Volume, by material and method

LiBeBO3 (P-1): calculated: PBE0 8.47 Å³/atom; DFT (PBE) 8.74 Å³/atom; r2SCAN meta-GGA 8.42 Å³/atom | expt.: 8.54 Å³/atom (293 K, diffraction)
Cs3CoI5 (Pnma): calculated: r²SCAN+U+rVV10 46.06 Å³/atom | expt.: 47.30 Å³/atom (diffraction)
D022 VNi3 (I4/mmm): calculated: r2SCAN meta-GGA 10.85 Å³/atom; PBE0 10.74 Å³/atom; DFT (PBE) 11.23 Å³/atom | expt.: 11.31 Å³/atom (diffraction); 11.14 Å³/atom (diffraction)
C6H12N2O6P2Zn2 (P21/c): calculated: r²SCAN+rVV10 8.96 Å³/atom | expt.: 9.27 Å³/atom (150 K, diffraction)